Calculations on Mg₂HgTe₃ (space group I4̄m2) with r2SCAN yield a magnetic moment per atom of 0.00 Bohr magnetons per atom.
Calculations on CuTe₇Se₈O₃₂ (space group P1) with HSE06 yield a computed band-gap energy of 3.72 eV.
Calculations on MnIn₁₅Te₈S₁₆ (space group Cm) with HSEsol yield a computed band-gap energy of 0.57 eV.
Calculations on SrAl2As2 (space group P63/mmc) with r2SCAN yield a ΔHf of -0.82 eV/atom.
With r2SCAN, we obtain for Y₂Fe₂Co₁₅ (space group R3̄m) a maximum local moment m_max of 2.92 μ_B, a saturation magnetic polarisation Js of 1.47 T, a Fermi-level spin polarization magnitude of 54 % and a lowest energy among non-FM spin configurations, referenced to FM of 137 meV per magnetic atom.
Experiment gives Y3MnAu5 (R-3) a volume of 20.97 Å³/atom (293 K, diffraction). Calculations on Y₃MnAu₅ (space group R3̄) with r2SCAN yield an atomic volume of 21.1 Å³/atom.
Calculations on a (110)-oriented NiAuIn surface (space group Imma) (without spin polarization) with r2SCAN yield a workfunction of 4.52 eV.
Calculations on BS2 (space group P21/c) with r²SCAN+rVV10 yield a ΔHf of -0.45 eV/atom.
Calculations on MgCd₂Se₃ (space group Imm2) with an optimally tuned hybrid with spin-orbit coupling yield a computed band-gap energy of 2.67 eV.
Calculations on Ti₂NbO₅ (space group C2/m) with r2SCAN yield a computed band-gap energy of 0.00 eV.
Calculations on BeGeP2 (space group I-42d) with G0W0 from r²SCAN (with r²SCAN's spin-orbit coupling added) yield a computed minimum direct band gap (G0W0+SOC) of 2.08 eV and a computed ΔEg (direct minus fundamental, SOC-corrected G0W0) of 0.29 eV.
With r²SCAN+rVV10, we obtain for Ga₂SnI₈ (space group C2/m) an atomic volume of 43.5 Å³/atom.
With HSE06, we obtain for Pb₂MgUO₆ (space group P2₁/c) a computed minimum vertical gap between the valence and conduction bands of 2.81 eV.
With r²SCAN+rVV10, we obtain for C₆ON₄ (space group P2₁/c) a bulk modulus B of 9 GPa.
With r2SCAN, we obtain for Al₂Se₂S (space group Imm2) a STH level depth of 0.88 eV and a self-trapped hole (STH) binding energy of 0.18 eV.
Calculations on PbMg₈Hg₈Cd₁₅Se₃₂ (space group P4̄) with HSEsol yield a ΔHf of -0.77 eV/atom.